Computed values

According to HSE06, Tl2InGaTe4 [I-42m] has a calculated least direct gap of 1.13 eV. When Tl2InGaTe4 (alloy, I4/mcm) is measured, the band gap is 0.85 eV (thermal gap from resistivity and Hall carrier density).